First-principles data

We ran optB88-vdW on Ta3Nb4W (space group Pmmm) and found that its volume is 17.8 Å³ per atom.
We ran DFT (PBE) on ordered Hf₀.₅Zr₀.₅Si (space group #26) and found that its volume is 17.4 Å³ per atom.
We ran r2SCAN meta-GGA on ScYBa₂Se₅ (space group #36) and found that its volume is 29.7 Å³ per atom.
When antiperovskite Ca₃NBi is calculated with DFT (PBEsol), the volume is 22.9 Å³ per atom. When it is measured, the volume is 23.36 Å³/atom (diffraction).
We ran DFT (PBE) on TiSiN₂O (space group #4) and found that its volume is 14.4 Å³ per atom.
When TlInS2 (space group I222) is calculated with r2SCAN meta-GGA, the volume is 26.2 Å³ per atom. As measured, TlInS2 (P63/mmc) has a volume of 23.43 Å³/atom (diffraction).
We ran PET-OMat-S (machine-learned potential) on Ca₂AsBr (space group #156) and found that its volume is 32.2 Å³ per atom.
When Pt₃NiY₄Sb₄ (space group #215) is calculated with SevenNet-l3i5 (machine-learned potential), the volume is 23.6 Å³ per atom.
When ZrHf₂STe₅ (space group #8) is calculated with rev-vdW-DF2, the volume is 29.0 Å³ per atom.
We ran PET-OMAD-S (machine-learned potential) on Hf₂CN (space group #123) and found that its volume is 11.8 Å³ per atom.
When VNbO₅ (space group #31) is calculated with PET-MAD-S 1.6+D3(BJ) (machine-learned potential), the volume is 13.0 Å³ per atom.
When CdMg₅O₆ (space group #12) is calculated with MACE-MPA-0+D3(BJ) (machine-learned potential), the volume is 10.0 Å³ per atom.